CdCuS2 (space group P-4m2, no. 115) was studied in DFT-LDA (remark: without LO-TO splitting), where its highest-frequency Γ mode without LO–TO splitting equals 337 cm-1.
rock-salt lead sulphide (at 3 GPa) was studied in DFT (PBE) (remark: without LO-TO splitting), where its highest-frequency Γ mode without LO–TO splitting equals 79 cm-1. When PbS (Fm-3m) at ambient pressure is measured, the highest zone-centre phonon is 65.04 cm⁻¹ (300 K, zone-centre TO phonon).
rubidium nickel chloride (space group P63/mmc, no. 194) was studied in r2SCAN meta-GGA (remark: without LO-TO splitting), where its highest-frequency Γ mode without LO–TO splitting equals 288 cm-1.
Within RPBE, CuAu2Co (space group C2/m, no. 12) (remark: without LO-TO splitting) is found to have a highest-frequency Γ mode without LO–TO splitting of 219 cm-1.
SnTiS4 (space group I-4, no. 82) (+3% uniaxial strain along [001], other dimensions held) was studied in DFT-LDA (remark: without LO-TO splitting), where its highest-frequency Γ mode without LO–TO splitting equals 423 cm-1.
cubic CsO4Cl (space group F-43m, no. 216) (+2.4% biaxial strain in the (001) plane, other dimensions held) was studied in DFT (PBE) (remark: without LO-TO splitting), where its highest-frequency Γ mode without LO–TO splitting equals 1011 cm-1.
A 2D form of HfSeO (+2% biaxial strain in its plane) was studied in r2SCAN meta-GGA (remark: without LO-TO splitting), where its highest-frequency Γ mode without LO–TO splitting equals 445 cm-1.
Within DFT (PBE), HfTa2C3 (space group P-3m1) (remark: without LO-TO splitting) is found to have a highest-frequency Γ mode without LO–TO splitting of 645 cm-1.
Within DFT (PBE), BaSrO2 (space group R-3m) (-4.5% biaxial strain in the (0001) plane) (remark: without LO-TO splitting) is found to have a highest-frequency Γ mode without LO–TO splitting of 428 cm-1.
Within PET-MAD-S 1.6 (machine-learned potential), SnK2As2 (space group Ibam, no. 72) (remark: without LO-TO splitting) is found to have a highest-frequency Γ mode without LO–TO splitting of 231 cm-1.
Ta2S5 (space group Cmmm, no. 65) was studied in MACE-MPA-0 (machine-learned potential) (remark: without LO-TO splitting), where its highest-frequency Γ mode without LO–TO splitting equals 362 cm-1.
Within MACE-MPA-0 (machine-learned potential), Cu5MgO6 (space group P3m1, no. 156) (remark: without LO-TO splitting) is found to have a highest-frequency Γ mode without LO–TO splitting of 540 cm-1.
CoPtGeSi (space group Pmc21, no. 26) was studied in MACE-MPA-0 (machine-learned potential) (remark: without LO-TO splitting), where its highest-frequency Γ mode without LO–TO splitting equals 362 cm-1.
GaInSeTe (space group P-3m1, no. 164) (+2% biaxial strain in the (0001) plane) was studied in r²SCAN+rVV10 (remark: without LO-TO splitting), where its highest-frequency Γ mode without LO–TO splitting equals 243 cm-1.
Ni2CoFe (space group I-4m2, no. 119) was studied in MACE-MPA-0 (machine-learned potential) (remark: without LO-TO splitting), where its highest-frequency Γ mode without LO–TO splitting equals 247 cm-1.
PtPdSi2 (space group Pmn21, no. 31) was studied in MACE-MPA-0 (machine-learned potential) (remark: without LO-TO splitting), where its highest-frequency Γ mode without LO–TO splitting equals 349 cm-1.
Within r2SCAN meta-GGA, Al3As2Sb (space group P3m1) (remark: without LO-TO splitting) is found to have a highest-frequency Γ mode without LO–TO splitting of 374 cm-1.
hexagonal-diamond Ge (space group P63/mmc) (-0.5% uniaxial strain along [11-20]) was studied in GFN1-xTB (tight binding) (remark: without LO-TO splitting), where its highest-frequency Γ mode without LO–TO splitting equals 234 cm-1. As measured, unstrained Ge (4-layer polytype, P63/mmc) has a highest zone-centre phonon of 299 cm⁻¹ (powder, Raman).
beta-brass (CuZn) (space group Pm-3m, no. 221) was studied in PET-OMat-S (machine-learned potential) (remark: without LO-TO splitting), where its highest-frequency Γ mode without LO–TO splitting equals 195 cm-1.
Within MACE-MPA-0 (machine-learned potential), Ti2Hf3Nb2C7 (space group Imm2) (remark: without LO-TO splitting) is found to have a highest-frequency Γ mode without LO–TO splitting of 665 cm-1.
Cd2SSe (space group R3m) (+1.5% biaxial strain in the (0001) plane, other dimensions held) was studied in PBE+D3 (remark: without LO-TO splitting), where its highest-frequency Γ mode without LO–TO splitting equals 249 cm-1.
calcite-type vanadium borate was studied in CHGNet 0.3.0 (machine-learned potential) (remark: without LO-TO splitting), where its highest-frequency Γ mode without LO–TO splitting equals 963 cm-1.
Within r2SCAN meta-GGA, B1 lithium chloride (-2% biaxial strain in the (001) plane) (remark: doubtful; without LO-TO splitting) is found to have a highest-frequency Γ mode without LO–TO splitting of 285 cm-1. In experiments on LiCl (Fm-3m), the highest zone-centre phonon is 201 cm⁻¹ (film, far-infrared transmission).
Within MACE-MPA-0 (machine-learned potential), NiCo2PdSi8 (space group C2/m, no. 12) (remark: without LO-TO splitting) is found to have a highest-frequency Γ mode without LO–TO splitting of 352 cm-1.
Within DFT (PBEsol), ScYBN3 (space group Imm2, no. 44) (remark: without LO-TO splitting) is found to have a highest-frequency Γ mode without LO–TO splitting of 676 cm-1.
Within MACE-MPA-0 (machine-learned potential), Ru9NbTaTi (space group P4mm, no. 99) (remark: without LO-TO splitting) is found to have a highest-frequency Γ mode without LO–TO splitting of 197 cm-1.
cubic diamond (carbon) (+2% biaxial strain in the (001) plane) was studied in GFN1-xTB (tight binding) (remark: without LO-TO splitting), where its highest-frequency Γ mode without LO–TO splitting equals 1287 cm-1. Measurements on unstrained C (diamond, Fd-3m) find a highest zone-centre phonon of 1332 cm⁻¹ (single crystal, Raman).
SnZr2WS8 (space group C2/m, no. 12) was studied in PET-OMAD-S (machine-learned potential) (remark: without LO-TO splitting), where its highest-frequency Γ mode without LO–TO splitting equals 348 cm-1.
Within DFT (PBE), CuAu-I ordered In0.5Ga0.5As (space group P-4m2, no. 115) (remark: without LO-TO splitting) is found to have a highest-frequency Γ mode without LO–TO splitting of 230 cm-1.
AlInAsSb (space group Pmm2, no. 25) (-1% biaxial strain in the (001) plane) was studied in PET-MAD-S 1.6 (machine-learned potential) (remark: without LO-TO splitting), where its highest-frequency Γ mode without LO–TO splitting equals 332 cm-1.
Within DFT (PBEsol), ordered Si0.5Ge0.5 (space group Ama2, no. 40) (-1% uniaxial strain along [010]) (remark: without LO-TO splitting) is found to have a highest-frequency Γ mode without LO–TO splitting of 471 cm-1. When Si0.5Ge0.5 (diamond-type random alloy, Fd-3m) is measured, the highest zone-centre phonon is 490 cm⁻¹ (film, 300 K, Raman scattering).
β-lithium aluminide (space group Fd-3m, no. 227) (+1% uniaxial strain along [001]) was studied in PBE+D3(BJ) (remark: without LO-TO splitting), where its highest-frequency Γ mode without LO–TO splitting equals 396 cm-1.